Simulation summary

compound, space group, system, experiment, theory, remark, result
HfZrSi2O8, "P2, #3", -, -, TPSS, -, hole mass (harmonic mean over directions) 1.421 m_e
intermetallic Fe3Co2Pt, "P4/mmm, #123", -0.75% biaxial strain parallel to (001), -, PBEsol, -, "density of states within about 0.4 eV of the Fermi level 1.020 states/eV per atom; spin polarisation near the Fermi level -46.42 %; largest spin moment on one atom 2.710 μB; mean in-plane stress, positive in tension -0.651 GPa"
CuGaS2, P4/mmm, +3% uniaxial strain along [001], "unstrained CuGaS2 (chalcopyrite, I-42d): density = 4.29 g/cm³", PBEsol, -, lattice constant a 3.505 Å; lattice constant c 5.058 Å; density 5.274 g/cm³; mean distance to the nearest neighbour 2.479 Å; shortest distance from Ga to its first shell of neighbours 2.479 Å; longest distance from Ga to its first shell of neighbours 2.529 Å
copper cadmium tin oxide (Cu2CdSnO4), "P4mm, #99", -, -, PBE+U, doubtful, net moment 0.21 μB per atom
gallium aluminum oxide (GaAl3O6), "R3, #146", -, "GaAl3O6 (alloy, R-3c): band gap = 7.88 eV (film, XPS energy-loss onset)", GW (G0W0 from PBE), -, calculated band gap 7.31 eV
HZO, "Cmmm, #65", -, -, MACE-MPA-0 (machine-learned potential), -, energy relative to the Pmmn structure -8.73 meV/atom
KMnI3, P63/mmc, -, -, TPSS, -, hole mass (harmonic mean over directions) 1.445 m_e; largest spin moment on one atom 4.486 μB
ZrTi4N5, R-3m, -, -, GFN1-xTB (tight binding), -, volume 9.3 Å³ per atom
galena (lead sulfide), "Fm-3m, #225", -, "smallest direct gap = 0.41 eV (rocksalt, 300 K, direct)", revPBE, -, calculated smallest direct gap 0.356 eV
WC-type niobium nitride, -, -, -, PBEsol, doubtful: it includes the strain energy of another functional's geometry, energy relative to the rocksalt structure -167.0 meV/atom
GeBiSbSe4, "I-4m2, #119", -, -, rev-vdW-DF2, -, energy of formation -0.18 eV per atom
SrZrZn6Ge3, P-6, -, -, PET-MAD-S 1.6 (machine-learned potential), -, elastic constant C44 41.35 GPa